Q: What does r²SCAN give for anhydrite (CaSO4) in Cmcm?
A: The lowest optical phonon at the zone centre (negative if imaginary) is 60.64 cm⁻¹.

Task: estimate the rev-vdW-DF2 result for 2H-SnS2 in P-3m1 (-4.5% biaxial strain in the (0001) plane).
Answer: lowest optical phonon at the zone centre (negative if imaginary) 201.7 cm⁻¹, mean lattice thermal conductivity at 300 K 14.24 W/(m K), lattice thermal conductivity across the c axis at 300 K 20.42 W/(m K) and mean lattice thermal conductivity at 300 K with a single isotope of each element 14.78 W/(m K)
In the lab, SnS2 (P-3m1) shows a thermal conductivity of 3.45 W/(m K) (nanostructure, 16 nm, in the basal plane, 295 K, microfabricated thermoelectric measurement platform).

Task: estimate the r²SCAN result for GaAl₃P₃Sb in #8.
Answer: lowest optical phonon at the zone centre (negative if imaginary) 66.72 cm⁻¹

Task: estimate the PBEsol result for LiIrBi₂O₆ in #146.
Answer: lowest optical phonon at the zone centre (negative if imaginary) 94.87 cm⁻¹

Task: estimate the PBEsol result for SrLaO4 in Cm (+0.75% biaxial strain in the (100) plane).
Answer: lowest optical phonon at the zone centre (negative if imaginary) 99.52 cm⁻¹

Q: What does PET-OMat-S (machine-learned potential) give for ScHfZr₃ in #8?
A: The lowest optical phonon at the zone centre (negative if imaginary) is 84.66 cm⁻¹.

Task: estimate the r²SCAN result for CsSiS₃ in #2 (+1.5% uniaxial strain parallel to [100]).
Answer: lowest optical phonon at the zone centre (negative if imaginary) 51.80 cm⁻¹, mean electronic relative permittivity 4.247 and long-wavelength refractive index (mean over directions) 2.061

Task: estimate the LDA result for graphite (carbon) in #194 (applied [11-20]–[0001] shear of +3.6%).
Answer: lowest optical phonon at the zone centre (negative if imaginary) 43.30 cm⁻¹

Task: estimate the PBEsol result for CaSrGaSi in Amm2.
Answer: lowest optical phonon at the zone centre (negative if imaginary) 112.2 cm⁻¹, electron-phonon coupling constant λ 0.228 and electrons' mean free path at 300 K 7.265 nm

Task: estimate the PBEsol result for Ti3Pb in Cmcm.
Answer: lowest optical phonon at the zone centre (negative if imaginary) 57.22 cm⁻¹

Q: What does PBEsol give for CaSnS3 in Pnma?
A: The lowest optical phonon at the zone centre (negative if imaginary) is -54.89 cm⁻¹.

Task: estimate the r²SCAN result for Ca2ZnNi2 in Immm (+1.6% biaxial strain in the (100) plane, other dimensions held).
Answer: lowest optical phonon at the zone centre (negative if imaginary) 82.41 cm⁻¹

Q: What does r²SCAN give for KAgF₂ in #194 (+1.5% biaxial strain parallel to (11-20))?
A: The lowest optical phonon at the zone centre (negative if imaginary) is 24.68 cm⁻¹, the mean electronic relative permittivity is 2.547 and the long-wavelength refractive index (mean over directions) is 1.596.

Task: estimate the BEEF-vdW result for MgNb₂B₆ in #191.
Answer: lowest optical phonon at the zone centre (negative if imaginary) 237.7 cm⁻¹

Q: What does PBEsol give for nickel monosilicide (NiSi) in #12?
A: The lowest optical phonon at the zone centre (negative if imaginary) is 175.2 cm⁻¹.

Q: What does MACE-MPA-0 (machine-learned potential) give for B3GaN4 in P3m1?
A: The lowest optical phonon at the zone centre (negative if imaginary) is 156.7 cm⁻¹.

Task: estimate the SOGGA11 result for LiSrBi in P63/mmc.
Answer: lowest optical phonon at the zone centre (negative if imaginary) -428.9 cm⁻¹, onset of strong absorption (10 per μm) 1.975 eV, reflectance at 589 nm 49.90 %, refractive index at 589 nm 5.467, extinction coefficient at 589 nm 1.351 and refractive index at 193 nm 0.903

Q: What does PBEsol give for CsKAl2Pb2 in P4mm (on the lattice of CsKIn2Pb2)?
A: The lowest optical phonon at the zone centre (negative if imaginary) is 35.65 cm⁻¹.

Q: What does PBEsol+D4 give for CsRbAg2S2 in P4mm?
A: The lowest optical phonon at the zone centre (negative if imaginary) is 54.33 cm⁻¹.

Q: What does HSEsol give for GdSnN in #129?
A: The lowest optical phonon at the zone centre (negative if imaginary) is 22.69 cm⁻¹.

Task: estimate the MACE-MPA-0 (machine-learned potential) result for δ-Al₃Ni₂ in #164 (-3% uniaxial strain parallel to [11-20]).
Answer: lowest optical phonon at the zone centre (negative if imaginary) 181.8 cm⁻¹

Task: estimate the HSE06 result for V₆IrAl in #200.
Answer: lowest optical phonon at the zone centre (negative if imaginary) 142.9 cm⁻¹

Q: What does rVV10 give for In₄SeS₃ in #8 (+1% biaxial strain parallel to (100))?
A: The lowest optical phonon at the zone centre (negative if imaginary) is 42.71 cm⁻¹.

Task: estimate the PBEsol result for CsRbLi₄F₆ in #65.
Answer: lowest optical phonon at the zone centre (negative if imaginary) 53.45 cm⁻¹, mean electronic relative permittivity 2.315 and long-wavelength refractive index (mean over directions) 1.522